First-principles data

r²SCAN+U gives HfGeMoO6 (P42nm) (remark: has imaginary modes; without LO-TO splitting) a highest phonon wavenumber at q = 0 (without LO–TO splitting) of 814 cm⁻¹. r²SCAN+rVV10 predicts that Rb4YbI6 (R-3c) (remark: without LO-TO splitting) has a highest phonon wavenumber at q = 0 (without LO–TO splitting) of 111 cm⁻¹. DFT (r2SCAN) predicts that KAgCO3 (Ibca) (remark: without LO-TO splitting) has a highest phonon wavenumber at q = 0 (without LO–TO splitting) of 1554 cm⁻¹. DFT (r2SCAN) predicts that Cu2AlBS4 (I-4) (remark: without LO-TO splitting) has a highest phonon wavenumber at q = 0 (without LO–TO splitting) of 604 cm⁻¹. DFT (r2SCAN) predicts that RbH2Cl3 (C2/c) (remark: without LO-TO splitting) has a highest phonon wavenumber at q = 0 (without LO–TO splitting) of 1923 cm⁻¹. DFT (r2SCAN) predicts that Na5AgGe2S7 (C2/c) (remark: without LO-TO splitting) has a highest phonon wavenumber at q = 0 (without LO–TO splitting) of 415 cm⁻¹. r²SCAN+U gives pyrochlore Tm2V2O7 (remark: without LO-TO splitting) a highest phonon wavenumber at q = 0 (without LO–TO splitting) of 766 cm⁻¹. DFT (r2SCAN) gives D03-ordered Fe3Al (remark: has imaginary modes; without LO-TO splitting) a highest phonon wavenumber at q = 0 (without LO–TO splitting) of 356 cm⁻¹. r²SCAN+U gives Y2MnF8 (C2/m) (remark: without LO-TO splitting) a highest phonon wavenumber at q = 0 (without LO–TO splitting) of 483 cm⁻¹. DFT (r2SCAN) gives 1212-type TlSr2YCu2O7 (remark: has imaginary modes; without LO-TO splitting) a highest phonon wavenumber at q = 0 (without LO–TO splitting) of 648 cm⁻¹. r²SCAN+U predicts that NiAlS2 (I212121) (remark: without LO-TO splitting) has a highest phonon wavenumber at q = 0 (without LO–TO splitting) of 443 cm⁻¹. r²SCAN+U+rVV10 gives Hg3VS2F6 (C2/m) (remark: without LO-TO splitting) a highest phonon wavenumber at q = 0 (without LO–TO splitting) of 614 cm⁻¹. r²SCAN+rVV10 gives Li(O2)4 (P2/m) (remark: without LO-TO splitting) a highest phonon wavenumber at q = 0 (without LO–TO splitting) of 1578 cm⁻¹. DFT (r2SCAN) predicts that Hf2Pd2GaSb (I-42d) (remark: without LO-TO splitting) has a highest phonon wavenumber at q = 0 (without LO–TO splitting) of 211 cm⁻¹. r²SCAN+U gives La2MnSnO6 (R-3) (remark: has imaginary modes; without LO-TO splitting) a highest phonon wavenumber at q = 0 (without LO–TO splitting) of 646 cm⁻¹. DFT (r2SCAN) gives YbCu4Ag (F-43m) (remark: without LO-TO splitting) a highest phonon wavenumber at q = 0 (without LO–TO splitting) of 278 cm⁻¹. r²SCAN+rVV10 gives SrSn2As2 (R-3m) (remark: without LO-TO splitting) a highest phonon wavenumber at q = 0 (without LO–TO splitting) of 195 cm⁻¹. DFT (r2SCAN) gives Ba2CuHgO4 (P4/mmm) (remark: without LO-TO splitting) a highest phonon wavenumber at q = 0 (without LO–TO splitting) of 620 cm⁻¹. DFT (r2SCAN) gives alpha-Gd2NCl3 (remark: without LO-TO splitting) a highest phonon wavenumber at q = 0 (without LO–TO splitting) of 607 cm⁻¹. DFT (r2SCAN) gives Ba2CuZnO2Se2 (P3m1) (remark: without LO-TO splitting) a highest phonon wavenumber at q = 0 (without LO–TO splitting) of 569 cm⁻¹. DFT (r2SCAN) predicts that MgCd2O3 (Cmc21) (remark: without LO-TO splitting) has a highest phonon wavenumber at q = 0 (without LO–TO splitting) of 549 cm⁻¹. When SiO2 (P42/mnm) is measured, the highest zone-centre phonon is 966.2 cm⁻¹ (Raman). DFT (r2SCAN) gives moganite (SiO2) (C2/c) (remark: without LO-TO splitting) a highest phonon wavenumber at q = 0 (without LO–TO splitting) of 1199 cm⁻¹. DFT (r2SCAN) gives monoclinic AlNbO4 (remark: without LO-TO splitting) a highest phonon wavenumber at q = 0 (without LO–TO splitting) of 945 cm⁻¹. r²SCAN+rVV10 gives SrBi2O4 (C2/m) (remark: without LO-TO splitting) a highest phonon wavenumber at q = 0 (without LO–TO splitting) of 677 cm⁻¹.